{"formula": "SnV2Br6", "sg": "P-1", "xc": "r2SCAN+rVV10", "B_0 [GPa]": 19}
{"formula": "YAc2V2N6", "sg": "I4/mmm", "xc": "DFT (r2SCAN)", "B_0 [GPa]": 160}
{"formula": "HgMoO4 (mercuric molybdate)", "sg": "I41/a", "xc": "r2SCAN+U", "B_0 [GPa]": 100}
{"formula": "PdRuSbTe3", "sg": "P21", "xc": "r2SCAN+rVV10", "B_0 [GPa]": 102}
{"formula": "Zr2GeAsSeS", "sg": "P-4m2", "xc": "DFT (LDA)", "B_0 [GPa]": 128}
{"formula": "In31NbSe32", "sg": "R3m", "xc": "r2SCAN+rVV10", "B_0 [GPa]": 31}
{"formula": "DyMn4Al8", "sg": "I4/mmm", "xc": "DFT (r2SCAN)", "B_0 [GPa]": 97}
{"formula": "La16Ni8O33", "sg": "I-4", "xc": "DFT (r2SCAN)", "B_0 [GPa]": 131}
{"formula": "CaYGaGeO6", "sg": "Pm", "xc": "r2SCAN+rVV10", "B_0 [GPa]": 201}
{"formula": "Li4MoO5", "sg": "P-1", "xc": "r2SCAN+U", "B_0 [GPa]": 88}
{"formula": "Y5Ge4", "sg": "R3", "xc": "DFT (r2SCAN)", "B_0 [GPa]": 70}
{"formula": "BaB6O10", "sg": "P213", "xc": "DFT (r2SCAN)", "B_0 [GPa]": 50}
{"formula": "CdBe4Te5", "sg": "Cmc21", "xc": "r2SCAN+rVV10", "B_0 [GPa]": 56}
{"formula": "Li3La2As3", "sg": "P63/mcm", "xc": "r2SCAN+rVV10", "B_0 [GPa]": 50}
{"formula": "Ta3W12ReN24", "sg": "P-31m", "xc": "DFT (r2SCAN)", "B_0 [GPa]": 274}
{"formula": "Ba3FeN3", "sg": "P63/m", "xc": "DFT (r2SCAN)", "B_0 [GPa]": 38}
{"formula": "KBa2MgMn4As5", "sg": "P4mm", "xc": "r2SCAN+rVV10", "B_0 [GPa]": 45}
{"formula": "CaInN", "sg": "P4/nmm", "xc": "DFT (r2SCAN)", "B_0 [GPa]": 77}
{"formula": "α-BaZr(PO4)2", "sg": "C2/m", "xc": "DFT (r2SCAN)", "B_0 [GPa]": 61}
{"formula": "NaMgAlP2", "sg": "P21/c", "xc": "DFT (r2SCAN)", "B_0 [GPa]": 47}
{"formula": "OI-hafnium(IV) oxide", "experiment": "bulk modulus 220 GPa (at room temperature, by x-ray diffraction under pressure)", "xc": "DFT (r2SCAN)", "B_0 [GPa]": 240}
{"formula": "Ir3O7", "sg": "P42/mnm", "xc": "DFT (r2SCAN)", "B_0 [GPa]": 219}
{"formula": "HfSiO4 (hafnium(IV) silicate)", "sg": "I41/amd", "xc": "DFT (r2SCAN)", "B_0 [GPa]": 237}
{"formula": "Sc3Hf2TiC4", "sg": "P3m1", "xc": "DFT (r2SCAN)", "B_0 [GPa]": 132}
{"formula": "FeTi3O8", "sg": "Immm", "xc": "r2SCAN+U", "B_0 [GPa]": 211}
{"formula": "Sr2LaSb3O11", "sg": "Pn-3", "xc": "DFT (r2SCAN)", "B_0 [GPa]": 119}
{"formula": "ZrCl (zirconium(I) chloride)", "sg": "R-3m", "xc": "r2SCAN+rVV10", "B_0 [GPa]": 44}
{"formula": "GdMgAlO4", "sg": "Pmc21", "xc": "DFT (r2SCAN)", "B_0 [GPa]": 184}
{"formula": "Cu3Au-type Pt3Pb", "xc": "DFT (r2SCAN)", "B_0 [GPa]": 192}
{"formula": "CdSe2O5", "sg": "C2/c", "xc": "r2SCAN+rVV10", "B_0 [GPa]": 45}
{"formula": "K2Ba9Sn3O4", "sg": "Cmmm", "xc": "r2SCAN+rVV10", "B_0 [GPa]": 37}
{"formula": "Sc10Zr5Ru10Ag9Ga", "sg": "I4", "xc": "DFT-PBEsol", "B_0 [GPa]": 140}